WTiSiGe3 in C2, no. 5 by PBEsol => incompressibility 161 GPa
PdAg2 intermetallic in I4/mmm, no. 139, (001) surface plane, 5.9 Å thick film by r2SCAN+SOC => near-Fermi-level density of states (DOS, window half-width ≈ 0.2 eV) 0.329 states/eV per atom
CaAuAl2 in Cmcm, In substituting for Al, 1 in 16 by HSE06 => near-Fermi-level density of states (DOS, window half-width ≈ 0.4 eV) 0.265 states/eV per atom
BeCd2SeTe2(010) slab in Imm2, no. 44, 6.4 Å thick film by TASK => theoretical smallest valence-to-conduction band gap at the same k-point 2.327 eV
Y3TaPd12 intermetallic in P4/mmm, no. 123 by r2SCAN => near-Fermi-level density of states (DOS, window half-width ≈ 0.4 eV) 0.255 states/eV per atom
niobium manganese oxide Nb6Mn3O11 in P-3m1, no. 164, neutral vacant O site (next to 4 Nb), 40-atom simulation cell by HSE06 (remark: not the ground state) => theoretical widest gap in the density of states around E_F 0.550 eV, theoretical energy separation between the highest filled and lowest empty states 0.550 eV, total magnetic moment per cell 30 μB, maximum spin magnetic moment on a single atom 4.398 μB
lead tin sulfide Pb3SnS4 in Pmn2_1, no. 31, neutral antisite Sn on the Pb sublattice (site 1 of 2), 32-atom simulation cell, with respect to the elemental phases by vdW-DF-cx (remark: doubtful: it includes the strain energy of another functional's geometry) => energy of formation 0.23 eV
Ta3TeI7 in P6_3mc, no. 186 by MGGAC => theoretical E_gap 0.78 eV
β-ZrSi in Cmcm, no. 63, Pt-on-Si substitution, 1 out of 12 by PBEsol => near-Fermi-level density of states (DOS, window half-width ≈ 0.4 eV) 0.441 states/eV per atom
K2MnI5Cl in I4mm, no. 107 by r2SCAN => volume 37.4 Å³ per atom
Rb2HgGeSe4(001) slab in I-42m, no. 121, 6.9 Å thick film by HSE06 => theoretical smallest valence-to-conduction band gap at the same k-point 1.203 eV
Na2HgBr4 in Cmmm, neutral Hg vacancy, 28-atom cell by PBEsol => theoretical widest gap in the density of states around E_F 2.098 eV, theoretical energy separation between the highest filled and lowest empty states 0.000 eV
hafnium zirconium nitride Hf2Zr3N4 in P-3m1, no. 164, (10-10) surface plane, 8.3 Å thick film by HSE06 => vacuum work function 3.50 eV
actinium scandium oxide AcScO3 in Imma, no. 74, Sr-on-Ac substitution, 1 out of 8 by PBEsol (remark: doubtful: the moment doesn't fit the electron count, so bands are partly filled on this k-mesh) => theoretical widest gap in the density of states around E_F 4.058 eV, theoretical energy separation between the highest filled and lowest empty states 0.000 eV
lanthanum vanadium oxide LaVO3 in Pnma, no. 62 by EV93 (remark: not the ground state) => near-Fermi-level density of states (DOS, window half-width ≈ 0.4 eV) 0.467 states/eV per atom, spin polarization near E_F 99.39 %, maximum spin magnetic moment on a single atom 1.788 μB; vs measured: ordered moment 1.3 μB (distorted perovskite, for V, neutron scattering)
rubidium lithium cadmium sulfide RbLiCdS2 in I-4m2, no. 119, neutral antisite Li on the Cd sublattice, 25-atom simulation cell, with respect to the elemental phases by SCAN+rVV10 (remark: doubtful: it includes the strain energy of another functional's geometry) => energy of formation 0.25 eV
Pt4PdNi5 intermetallic in P4/mmm, no. 123 by MACE-MPA-0 (machine-learned potential) => min. optical phonon freq. at Γ (imag. as negative) 46.92 cm-1
L21 NbNi2Sn, Ga-on-Sn substitution, 1 out of 8 by LDA (remark: doubtful) => near-Fermi-level density of states (DOS, window half-width ≈ 0.4 eV) 0.628 states/eV per atom
La2Ni4GeSi3 in P-4m2, neutral Ge-on-Si antisite (4-fold site), 30-atom cell by r2SCAN => near-Fermi-level density of states (DOS, window half-width ≈ 0.4 eV) 0.601 states/eV per atom
ZrPt2Se4Te2 in Cm, no. 8 by r2SCAN+D3(BJ) => ΔH_f -0.71 eV/atom
natisite-type Na2TiGeO5, neutral H at an interstitial site, 36-atom simulation cell by mTASK (remark: doubtful: differences from other cells or methods may come from unequal k-meshes, smearings or other settings) => maximum spin magnetic moment on a single atom 0.978 μB
indium tantalum oxide InTaO4 in Pnc2, no. 30, neutral antisite Ta on the In sublattice, 24-atom simulation cell, with respect to the elemental phases by HSE06 (remark: doubtful: it includes the strain energy of another functional's geometry) => energy of formation -0.47 eV
ZrPd6Au2 intermetallic in C2/m, no. 12, (100) surface plane, 12.6 Å thick film by BLYP => vacuum work function 4.38 eV
TiV6Mn2 intermetallic in C2/m, no. 12, (100) surface plane, 17.6 Å thick film by HSE06 => near-Fermi-level density of states (DOS, window half-width ≈ 0.2 eV) 0.684 states/eV per atom
V3Mo3Sn2 intermetallic in R32, no. 155, neutral antisite Mo on the Sn sublattice, 32-atom simulation cell by HSE06 => near-Fermi-level density of states (DOS, window half-width ≈ 0.4 eV) 0.406 states/eV per atom
UAsS in I4/mmm, (100) surface, 5.7 Å film by HSE06 => magnetic moment per atom 0.69 μ_B/atom
Ag6BiSbS4Se4 in P1, no. 1 by PET-MAD-S 1.6 (machine-learned potential) => G_VRH 9.07 GPa, modulus of elasticity (Hill average) 24.39 GPa, frequency of the highest optical mode at Γ in the computed cell 332.5 cm-1, alloy formation enthalpy from the C2 parent compounds Ag3SbS2Se2 and Ag3BiS2Se2 0.265 meV per atom, polycrystalline Poisson's ratio ν (Hill average) 0.344, isotropic aggregate V_P 2.575 km/s
Ag2Cu intermetallic in P-3m1, no. 164, Pb-on-Ag substitution (site 2 of 3), 1 out of 24 by HSE06 => near-Fermi-level density of states (DOS, window half-width ≈ 0.4 eV) 0.240 states/eV per atom
Hf5RuRh4 in P4/mmm by HSE06 => theoretical E_gap 0.00 eV
ruthenium silicide Ru2Si in C2/m, no. 12, (001) surface plane, 10.8 Å thick film by PET-OMAD-S (machine-learned potential) => specific surface energy 2.54 J/m2
yttrium platinum silicide YPt2Si in Pnma, no. 62, Al-on-Si substitution, 1 out of 8 by PBEsol => near-Fermi-level density of states (DOS, window half-width ≈ 0.4 eV) 0.374 states/eV per atom
calcium rhodium arsenide Ca2Rh2As in P-1, no. 2, Bi-on-As substitution, 1 out of 6 by PBEsol => near-Fermi-level density of states (DOS, window half-width ≈ 0.4 eV) 0.395 states/eV per atom